Computed values

At the r2SCAN level, AlBN2 in P3m1, #156 shows a lattice constant a of 2.850 Å, a lattice constant c of 13.98 Å, a density of 3.335 g/cm³ and a mean distance to the nearest neighbour of 1.652 Å.

According to PBEsol, TiTaSi2 in R-3m, #166 has a formation energy of -0.31 eV per atom.

According to GFN1-xTB (tight binding), titanium (Ti) in Fm-3m, #225 has a bulk modulus of 152 GPa. Measurements on Ti (P63/mmc) find a bulk modulus of 106 GPa (298 K).

According to r2SCAN, a 2D sheet of SnMgO2 (+2% equibiaxial in-plane strain) has an electron affinity of 2.73 eV.

According to GW (G0W0@PBE), anatase-type SnO2 in I41/amd (+2% uniaxial strain along [001]) has a calculated band gap of 3.35 eV. Experiment gives unstrained SnO2 (phase not stated) a band gap of 3.5 eV (before swift heavy ion irradiation).

At the PBEsol level, LiPdSn2 in Fm-3m, #225 shows a lowest optical phonon at the zone centre (negative if imaginary) of 77.34 cm⁻¹.

At the CHGNet 0.3.0 (machine-learned potential) level, Cu3Au-type NiPt3 (remark: not the ground state) shows a volume of 14.7 Å³ per atom.

According to PBE, GeSiO4 in C2 (+0.75% biaxial strain in the (001) plane) has an electron effective mass of 0.59 electron masses.

At the PET-MAD-S 1.6 (machine-learned potential) level, TiW2TaSi4 in Pmm2 (remark: doubtful: it relaxed to a cell whose proportions differ from the given one's by over 8%) shows a volume of 15.4 Å³ per atom.

According to PBE+D3(BJ), 3C-silicon carbide ((110) biaxial strain, ε = +2.25%) has a volume of 10.7 Å³ per atom. When unstrained SiC (F-43m) is measured, the volume is 10.35 Å³/atom (diffraction).

At the optB86b-vdW+U level, LiNiP3O9 in R3, #146 shows a largest spin moment on one atom of 1.808 μB.

According to HSE06@PBE, CsInO2 in P6_3/mmc, #194 (at 4 GPa) has a calculated smallest direct gap of 3.809 eV.